| Compound | Symmetry | Case | measured | Method | Remark | Result |
|---|---|---|---|---|---|---|
| trigonal GaP | #156 | zinc at the gallium position (Zn_Ga), +0.75% (0001) epitaxial strain, dopant fraction 1/18 | - | GGA-PBE | doubtful | ΔE_sub 0.83 eV |
| tetragonal PtCuAl2 | #99 | nickel at the platinum position (Ni_Pt), 1 of 8 replaced | - | BLYP | - | DOS within ~0.4 eV of EF 0.323 states/eV per atom |
| triclinic HZn2PO5 | #2 | - | volume 10.82 Å³/atom (diffraction) | GGA-PBE | - | mean atomic volume 11.0 A^3/atom |
| GaAlN2 | Pmn21 | (100) surface, 9.5 Å film | - | DFT-LDA | - | calculated minimum vertical band gap 2.302 eV |
| HfZrO4 | Pc | (010) surface, 10.1 Å film | - | HSE06@PBE | - | calculated electronic band gap 5.26 eV |
| w-BN | #186 | (11-20) surface plane, t_film = 3.8 Å | - | GGA-PBEsol | - | ionization potential 6.26 eV |
| CuTaS3 | Pnma | (001) surface, 17.5 Å film | - | HSE06 hybrid DFT | - | CBM depth below vacuum 4.95 eV |
| cubic TiW | #221 | neutral tungsten vacancy (V_W), Ti-rich case, periodic cell with 32 atoms | - | MACE-MPA-0 (machine-learned potential) | - | energy of formation 1.87 eV |
| rhombohedral MgCdTe2 | #160 | (11-20) surface plane, t_film = 9.3 Å | - | HSE06 hybrid DFT | - | calculated electronic band gap 2.63 eV |
| trigonal Al5InSb6 | #157 | - | - | MACE-MPA-0 (machine-learned potential) | - | mean atomic volume 30.9 A^3/atom |
| monoclinic In3Sb3SeTe5S3 | #8 | - | - | MACE-MPA-0+D3(BJ) (machine-learned potential) | - | formation energy per atom -0.31 eV per atom |
| BaCaAl4Ga4 | Cmmm | - | - | MACE-MPA-0 (machine-learned potential) | - | mean atomic volume 21.6 A^3/atom |
| Ca2N | R-3m | (11-20) surface, 10.7 Å film | - | WC | doubtful: it includes the strain energy of another functional's geometry | surface energy per unit area 0.88 J m⁻² |
| monoclinic MnSbSe2I | #12 | - | volume 27.15 Å³/atom (153 K, diffraction) | DFT-LDA | - | mean atomic volume 25.3 A^3/atom |
| Al2Cu | C2/m | - | - | r2SCAN+rVV10 | - | DOS within ~0.2 eV of EF 0.274 states/eV per atom |
| orthorhombic TiSnSe4 | #74 | - | - | GGA-PBEsol | - | formation energy per atom -0.69 eV per atom |